- magnetite (Fe3O4) (Fd-3m), -2% uniaxial strain along [001]: DFT-LDA magnetic moment 0.6 Bohr magnetons per atom [measured: unstrained Fe3O4 (spinel, Fd-3m): saturation moment per atom 0.6 μB (from saturation magnetisation)]
- niobium monophosphide (I41md), (001) plane strained biaxially by -0.5%: DFT (PBE) calculated electronic band gap 0.0 eV [measured: unstrained NbP (non-centrosymmetric tetragonal, I41md): band gap 0 eV (metallic, no gap)]
- ordered W0.25Mo0.75S1.5Se0.5 (P-6m2): PET-OMat-S+D3(BJ) (machine-learned potential) (remark: without LO-TO splitting) highest optical phonon frequency at Γ 459 1/cm
- Mo2ReS6, two-dimensional (2D) nanosheet: AM05 (remark: doubtful: it includes the strain energy of another functional's geometry) heat of formation -0.7 eV per atom
- W3GeSi5 (Cm), uniaxial strain ∥ [010]: +3%, transverse dimensions constant: DFT (r2SCAN) (remark: doubtful) electronic DOS in a window of about ±0.2 eV centered on the Fermi energy 0.083 states/eV per atom
- Mn5SbFe2O12 (Cm): DFT (r2SCAN) magnetic moment 0.3 Bohr magnetons per atom
- AuCuSn2 (P-3m1): SevenNet-0 (machine-learned potential) cell volume per atom 22 Å3/atom
- ordered InP0.25As0.5Sb0.25 (Pmm2): GFN1-xTB (tight binding) cell volume per atom 29 Å3/atom
- TiGeSi (P2), at 12 GPa: DFT (PBEsol) calculated electronic band gap 0.0 eV
- CuPt-ordered GaP0.5As0.5, using the Al2PAs cell parameters: DFT (PBEsol) (remark: without LO-TO splitting) highest optical phonon frequency at Γ 344 1/cm
- Mo3CrN4 (P2/m): DFT (PBE) (remark: doubtful) heat of formation -0.5 eV per atom
- ordered GeS0.5Se0.25Te0.25 (Pmm2): rev-vdW-DF2 mass per unit volume 5.067 g/cc, nearest-neighbor distance averaged over all atoms 2.504 Å, lattice constant a 4.011 Å, cell parameter along the b axis 4.044 Å, lattice constant c 11.34 Å, mean first-shell distance at the Ge site 2.734 Å
- ZrTl (P4/nmm), using the ZrAg cell parameters: DFT (r2SCAN) nearest-neighbor distance averaged over all atoms 2.934 Å, average Tl-site bond length (14 nearest neighbors) 3.178 Å
- cobaltous sulfide (P63/mmc), at 2 GPa: DFT (PBE) cell volume per atom 12 Å3/atom [measured: CoS (P63/mmc) at ambient pressure: volume 12.66 Å³/atom (diffraction)]
- SnCO4 (I-4): PBE0@PBE calculated minimum direct band gap 5.622 eV
- ordered Cd0.6Zn0.4Se (R3m), (11-20) plane strained biaxially by +0.5%: DFT (r2SCAN) lattice constant a 4.204 Å, lattice constant c 52.21 Å, mass per unit volume 5.407 g/cc, nearest-neighbor distance averaged over all atoms 2.549 Å, minimum first-shell distance around Se 2.450 Å, longest Se–X distance (X = first-shell neighbor) 2.656 Å